DFT results

Compound; Space group; System; Functional; Remark; Magnetic moment [μB/atom]; expt.
orthorhombic Al3 Ga1 Mn2 Ni10; Amm2, orthorhombic; -; DFT (r2SCAN); -; 0.60; -
L21 NbCo2Ga; -; (110) face, 8.3 Å film; hybrid DFT (HSE06); -; 0.60; -
trigonal Cu2 Ni3 Ru1; P3m1, trigonal; (11-20) face, 7.6 Å film; hybrid DFT (HSE06); -; 0.55; -
tetragonal Ni1 Pd5; P4/mmm, tetragonal; (110) face, 5.8 Å film; HISS; -; 0.54; -
tetragonal B2 Ca1 Co2 N1; I4/mmm, tetragonal; -; DFT (PBEsol); -; 0.06; -
monoclinic iron(II) diphosphate; C2/m, monoclinic; -; hybrid DFT (HSE06); -; 0.73; -
tetragonal Cu1 Mn1 O2; I4_122, tetragonal; -; hybrid DFT (HSE06); -; 1.00; -
beta-uranium disilicide; P6/mmm, hexagonal; (11-20) face, 10.0 Å film; PBEsol+SOC; doubtful: differences from other cells or methods may come from unequal k-meshes, smearings or other settings; 0.43; -
monoclinic F5 Ni1 Y1; C2/c, monoclinic; -; LDA+U; not the ground state; 0.29; -
tetragonal Co1 Mg2 Mn1 N2 Ni4; I4/mmm, tetragonal; -; SCAN; not the ground state; 0.54; -
monoclinic Cl4 Cu1; C2/m, monoclinic; -; vdW-DF-cx; -; 0.00; -
monoclinic Au3 Co3 Cu1 Sc2; Cm, monoclinic; -; DFT (PBEsol); -; 0.38; -
orthorhombic Co2 In4 Sc5; Pbam, orthorhombic; (100) face, 3.7 Å film; r²SCAN+rVV10; -; 0.22; -
rhombohedral Ce2 F4 Se1; R-3m, rhombohedral; -; hybrid DFT (HSE06); -; 0.29; -
monoclinic Cu1 Ni1 O2; C2/m, monoclinic; (100) face, 4.8 Å film; DFT (PBEsol); -; 0.27; -
Mg1 Sr1 Zn1; -; (001)-oriented film, about 8 Å thick (on the ordered crystal's own axes), with Eu for the outermost Sr; DFT (r2SCAN); -; 2.43; -
tetragonal As1 Mn1 Pt5; P4/mmm, tetragonal; -; hybrid DFT (HSE06); -; 0.70; saturation moment per atom = 0.5059 μB (tetragonal MgPt5As-type, powder, 1.8 K, field-dependent magnetisation)
monoclinic Ga1 Mn1 Ni3; C2/c, monoclinic; (001) face, 8.2 Å film; DFT (PBEsol); -; 0.78; -
cubic Cu1 Ga1 Hf1 Sc1; F-43m, cubic; (110) face, 4.6 Å film; DFT (PBEsol); -; 0.00; -
trigonal C1 Cr1 Ga1 Ta1; P-3m1, trigonal; (11-20) face, 7.5 Å film; DFT (PBEsol); -; 0.20; -
trigonal Co1 Ni3 Pt2; P-3m1, trigonal; -; r²SCAN+rVV10; -; 0.83; -
Co2 Pt1 Rh1; -; (100)-oriented film, about 7 Å thick; HISS; -; 1.52; -
RuPd5Pt3; Imm2; -; DFT (LDA); doubtful; 0.00; -
triclinic O16 Ti1 V7; P1, triclinic; -; HSE12s; -; 0.29; -
tetragonal Co3 Si1; I4/mmm, tetragonal; -; DFT (PBEsol); -; 0.93; -
tetragonal Co6 Pt1 Rh1; P4/mmm, tetragonal; -; DFT (PBEsol); -; 1.36; -
Al1 Co2 Mn1; -; (110)-oriented film, about 10 Å thick; DFT (LDA); -; 0.99; -
monoclinic Cr2 Fe1 Se4; C2/m, monoclinic; (110) face, 6.8 Å film; DFT (PBEsol); -; 1.01; -
Ba3Ni2O6; I4/mmm; (101) surface, 3.8 Å film; hybrid DFT (HSE06); -; 0.18; -
monoclinic O8 Sr1 V3; C2/m, monoclinic; (110) face, 9.3 Å film; DFT (PBEsol); -; 0.08; -
triclinic Ag1 O6 V2; P-1, triclinic; -; DFT (r2SCAN); -; 0.11; -
cubic Fe1 Ir1 Ru1 Si1; F-43m, cubic; -; DFT (r2SCAN); -; 1.13; -